Calculated properties

formula  symmetry  method  cell volume per atom [Å^3/atom]  expt.
monoclinic lead ferrotantalate  C2, #5  r2SCAN+U  14.3  -
FeV2O4  Fd-3m  DFT-r2SCAN  10.5  volume 10.79 Å³/atom (diffraction)
cubic potassium hexafluoromolybdate(III)  Fm-3m, #225  DFT-r2SCAN  18.2  -
TiNiSi-type YPdAl  -  DFT-r2SCAN  19.8  -
cubic IrSn2  Fm-3m, #225  DFT-PBE  22.2  volume 21.22 Å³/atom (diffraction)
orthorhombic Mn2Fe4As3  Amm2, #38  DFT-PBE  12.8  -
tetragonal RhPdAg2Zn4  P4/mmm, #123  DFT-r2SCAN  14.6  -
BaAuI3  P4/nmm  DFT-HSE06  47.6  -
LiHoS2  R-3m  DFT-r2SCAN  20.1  -
monoclinic lithium pertechnetate  P2/c, #13  DFT-r2SCAN  11.0  -
tetragonal Rb2AgCuCl6  I4/mmm, #139  HSEsol  25.3  -
tetragonal Ba2CuTeO6  I4/m, #87  DFT-PBE  14.2  volume 13.50 Å³/atom (diffraction)
TbPd3Au4  R-3m  DFT-r2SCAN  17.4  -
perovskite BaUS3  -  r2SCAN+rVV10  28.1  volume 27.70 Å³/atom (100 K, diffraction)
rhombohedral ScCuSn  R3m, #160  DFT-r2SCAN  19.4  -
rhombohedral LiLa2NiO6  R-3, #148  DFT-PBEsol  10.8  -
tetragonal BaSrHf2O6  I-42m, #121  DFT-PBE  14.4  -
triclinic ATH  P1, #1  r2SCAN+rVV10  7.1  Al(OH)3 (P21/c): volume 7.39 Å³/atom (diffraction)
monoclinic P2O2Cl2F2  P21/m, #11  r2SCAN+D4  19.5  -
EuAuGe  Imm2  DFT-PBE  22.7  volume 22.27 Å³/atom (diffraction)
orthorhombic BaVO3  Cmc21, #36  r2SCAN+U  18.0  -
rhombohedral CaPdF6  R-3, #148  DFT-r2SCAN  14.2  volume 14.18 Å³/atom (diffraction)
monoclinic CuCrO(PO4)  C2/c, #15  DFT-r2SCAN  10.5  -
orthorhombic Na3AgS2  Ibam, #72  r2SCAN+rVV10  22.6  volume 23.06 Å³/atom (diffraction)